First-principles data

According to vdW-DF2, TlAgSe2 (P-31m) has a volume of 33.4 Å³/atom. Experiment gives it a volume of 28.01 Å³/atom (diffraction).
According to r2SCANh, Ag8SnSe6 (Pmn21) (remark: it relaxed far from the starting structure) has a calculated band gap of 0.85 eV. Measurements on it find an optical gap of 0.83 eV (β', 295 K, absorption edge).
According to r2SCAN, BeSO4 (I-4) has a formation energy of -1.98 eV/atom. When BeSO4 (I-4) is measured, the formation enthalpy is -1196 kJ/mol (298 K).
According to RPBE, C14 ScFe2 (P63/mmc) has a magnetic moment of 0.99 μB/atom. As measured, it has a net moment of 0.773 μB/atom (at 4 K, from magnetisation isotherms, on a powder).
According to PBE, Ca3Cr2Si3O12 garnet (remark: in its own antiferromagnetic order) has a magnetic moment of 0.00 μB/atom.
At the PBE0 level, Be3Mn4Si3O12S (P-43n) shows a lattice constant a of 8.281 Å. Measurements on it find a = 8.29 Å (helvite, approximate, natural mineral).
At the BLYP level, Tl2TeBr6 (P4/mnc) (remark: it relaxed far from the starting structure) shows a calculated least direct gap of 2.42 eV. Measurements on Tl2TeBr6 (P4/mnc) find an optical gap of 2.06 eV (optical).
At the r2SCAN+U, harmonic level, hübnerite (MnWO4) (remark: without LO-TO splitting) shows a highest zone-center phonon of 872 cm-1. Experiment gives it a highest zone-centre phonon of 885 cm⁻¹ (wolframite, 298 K, highest Raman-active mode, Ag; infrared modes not listed, Raman spectroscopy).
At the RPBE level, chloropyromorphite (Pb5(PO4)3Cl) shows a formation energy of -1.73 eV/atom.
According to optB86b-vdW, FeOCl (Pmmn) (remark: in its own antiferromagnetic order) has a magnetic moment of 0.00 μB/atom.
According to PBE+D3, Be4B (P4/nmm) has a lattice constant a of 3.294 Å and a lattice constant c of 6.888 Å. Experimentally, it has a = 3.365, c = 7.05 Å (tetragonal).
At the vdW-DF-cx level, PbBrF (P4/nmm) shows an elastic constant C33 of 50.6 GPa, an elastic constant C44 of 21.9 GPa and an elastic constant C66 of 32.3 GPa.
According to LDA, bcc W has a lattice constant a of 3.135 Å. Experimentally, W (Im-3m) has a = 3.16 Å (bcc, pyrolytic deposit).
According to r2SCAN+rVV10, Ba2TiGe2O8 (Cmm2) has a static dielectric constant of 19.2.
At the revPBE level, cotunnite (PbCl2) shows a lattice constant a of 7.725 Å, a lattice constant b of 4.465 Å and a lattice constant c of 15.082 Å. Measurements on it find a = 7.608, b = 4.525, c = 9.03 Å (diffraction, on the paper's own axes).
According to HSE06+D3, rutile-type MnF2 (remark: D3 may have made this false) has a static dielectric constant of 7.4.
At the RPBE level, PbO (P4/nmm) (remark: it relaxed far from the starting structure) shows an electronic permittivity of 3.63.
At the HSE06, corrected for spin-orbit coupling level, spinel HgCr2Se4 shows a formation energy of -0.75 eV/atom.
According to r2SCANh, BaFe2Se3 (Pnma) has a Debye temperature of 204 K. Measurements on it find a Debye temperature of 183 K (polycrystal, calorimetric, T^3 term of a T^3 + T^5 fit to low-temperature heat capacity).
According to r2SCAN with independent particles and r2SCAN's gap, chalcopyrite ZnSiP2 (I-42d) (r²SCAN-relaxed geometry) (remark: at long wavelengths) has a refractive index of 3.13 and a birefringence of 0.0133. Measurements on it find a refractive index of 3.06 (at 900 nm, in the basal plane, 300 K) and a size of the birefringence of 0.007 (at 2066 nm, 300 K).
At the MS2 level, alpha-alane (AlH3) shows a lattice constant a of 4.393 Å and a lattice constant c of 11.723 Å. In the lab, it shows a = 4.449, c = 11.804 Å (powder).
According to HSE06, chalcopyrite ZnGeP2 (I-42d) (r²SCAN-relaxed geometry) (remark: on the structure from r²SCAN) has an electronic permittivity of 9.67. Experiment gives it an electronic permittivity of 10.07 (chalcopyrite).
According to optB88-vdW, diamond cubic Sn has an elastic constant C33 of 55.0 GPa, an elastic constant C44 of 25.0 GPa and an elastic constant C66 of 25.0 GPa. Measurements on it find a C44 of 36 GPa (gray tin (α), single crystal).
According to HSE06, corrected for spin-orbit coupling, TeCl4 (C2/c) (remark: it relaxed far from the starting structure) has a calculated least direct gap of 3.91 eV.
At the PBE+D3 level, antifluorite Rb2O shows a volume of 25.7 Å³/atom. In experiments on Rb2O (Fm-3m), the volume is 25.52 Å³/atom (diffraction).
At the r2SCAN level, spinel CdCr2S4 (Fd-3m) shows a calculated band gap of 1.33 eV. Experimentally, it has an optical gap of 1.6 eV (spinel, 300 K, approximate).
According to revPBE+D3, orthorhombic PdGe has a volume of 15.6 Å³/atom. As measured, PdGe (Pnma) has a volume of 15.75 Å³/atom (diffraction).
According to r2SCAN+rVV10 with independent particles and HSE06's gap, InBr (Cmcm) (geometry optimized at the r²SCAN+rVV10 level) has an electronic permittivity of 7.40. When it is measured, the electronic permittivity is 6.5.
According to PBE+U, LuFeO3 orthoferrite (remark: in its own antiferromagnetic order) has a magnetic moment of 0.00 μB/atom. Experimentally, it has a saturation moment per atom of 0.0108 μB (orthoferrite, in a saturating field, weak ferromagnetic moment of canted antiferromagnet).
At the optB88-vdW level, alpha-Mg2SiO4 shows a calculated least direct gap of 4.85 eV. Experiment gives Mg2SiO4 (Pnma) an optical gap of 8.4 eV (optical absorption and reflectivity).
According to r2SCAN with spin-orbit coupling, Na2In2SiS6 (Cc) (r²SCAN-relaxed geometry) has a calculated band gap of 2.85 eV. When it is measured, the band gap is 3.27 eV (monoclinic).
According to r2SCAN+D4, Sc5Ga3 (P63/mcm) has a magnetic moment of 0.00 μB/atom.